1. Cr4MnCdSe8 (F-43m): DFT (r2SCAN) largest atomic moment 4.27 μB, magnetisation 0.64 T, lead of parallel spins over the best other order 17 meV per magnetic atom
2. OsNaO3 (P2_1/m): DFT (r2SCAN) largest atomic moment 0.75 μB, magnetisation 0.00 T, lead of parallel spins over the best other order -130 meV per magnetic atom; vs observed: OsNaO3 (Pnma): ordered moment = 1 μB (for Os, by neutrons and x-rays)
3. Mn2O4H (Cc): r2SCAN+U largest atomic moment 3.16 μB, magnetisation 1.34 T, size of the spin polarisation at Fermi level 100 %, lead of parallel spins over the best other order 52 meV per magnetic atom
4. FeInCrS4 (Imma): DFT (r2SCAN) (remark: the magnetic order is undecided) largest atomic moment 3.32 μB, magnetisation 0.00 T, lead of parallel spins over the best other order -103 meV per magnetic atom
5. Mn4B6O13 (I-43m): r2SCAN+U largest atomic moment 4.07 μB, magnetisation 0.00 T, lead of parallel spins over the best other order -44 meV per magnetic atom
6. CrIBr2 (P1): r2SCAN+rVV10 largest atomic moment 2.90 μB, magnetisation 0.30 T, lead of parallel spins over the best other order 2.3 meV per magnetic atom
7. Mn3Lu2Si5 (P4/mnc): DFT (r2SCAN) (remark: the magnetic order is undecided) largest atomic moment 2.25 μB, magnetisation 0.13 T, size of the spin polarisation at Fermi level 12 %, lead of parallel spins over the best other order -44 meV per magnetic atom
8. Fe2CuNa3O6 (C2): DFT (r2SCAN) largest atomic moment 3.80 μB, magnetisation 0.00 T, lead of parallel spins over the best other order -13 meV per magnetic atom